Computed values

Q: What does r²SCAN+U give for Al₇W₈ReO₃₂ (P1, triclinic)?
A: The volume is 10 Å3/atom.

Q: What does r²SCAN give for LiGdO₂ (Pnma, orthorhombic)?
A: The volume is 13 Å3/atom.

Task: estimate the HSEsol result for Tl₂₃AgMg₄Cl₃₂ (Cmmm, orthorhombic).
Answer: volume 32 Å3/atom

Task: estimate the r²SCAN result for ScRh₄In₃ (I4/mmm, tetragonal).
Answer: volume 16 Å3/atom

Task: estimate the HSE result for CaLa₂Mn₆Rh₇O₂₄ (R3̄, rhombohedral).
Answer: volume 11 Å3/atom

Q: What does r²SCAN give for Cd3SiO5 (P4/nmm)?
A: The volume is 13 Å3/atom.

Task: estimate the r²SCAN+rVV10 result for Hf₃GeO₈ (I4̄2m, tetragonal).
Answer: volume 11 Å3/atom

Task: estimate the revTPSS result for CsCl-type YIr.
Answer: volume 20 Å3/atom
In experiments on it, the volume is 19.65 Å³/atom (diffraction).